DFT results

GaAl$_2$PAs$_2$ (I$\bar{4}$m2, #119), +1% (001) biaxial strain by PBE → average volume per atom 22.9 Å³/atom
rhombohedral PbZrO3 (R3m) by PBEsol → average volume per atom 14.5 Å³/atom; vs measured: PbZrO3 (Pbam): volume 14.27 Å³/atom (100 K, diffraction)
cinnabar-type cadmium telluride (P3$_2$21, #154) by LDA → average volume per atom 28.0 Å³/atom; vs measured: CdTe (F-43m): volume 34.01 Å³/atom (diffraction)
NaLiCo2O4 (Pmm2), -1.6% uniaxial strain along [001] by PBEsol → average volume per atom 9.3 Å³/atom